Cl6 In2 Tb1 Tl1 (space group R3, no. 146) / r2SCAN+rVV10 / basal-plane hole effective mass 3.8 m₀ / hole effective mass along the c axis 1.9 m₀
cubic perovskite SrMnO<sub>3</sub> / r2SCAN+U shifted to the HSE06 gap / n<sub>∞</sub> 2.63 / electronic part of the relative permittivity (ε<sub>el</sub>) 6.93 / refractive index at a wavelength of 589 nm 3.13 / direct-transition absorption onset at α = 1 × 10⁴ cm⁻¹ 2.36 eV / calculated absorption onset energy minus bandgap 0.45 eV / direct-transition absorption onset at α = 10 × 10⁴ cm⁻¹ 2.40 eV [experimental value: electronic permittivity 7.6 (cubic perovskite, ceramic, 300 K, infrared reflectivity above the phonon frequencies)]
YPt2ZnGa (space group I-4m2) / DFT-r2SCAN / formation energy per atom -0.95 eV/atom
GaPSe3S (space group P1) / r2SCAN+rVV10 / Bader partial charge averaged over Ga sites 1.11 e / Bader partial charge averaged over P sites 0.77 e / Bader partial charge averaged over Se sites -0.39 e / Bader partial charge averaged over S sites -0.71 e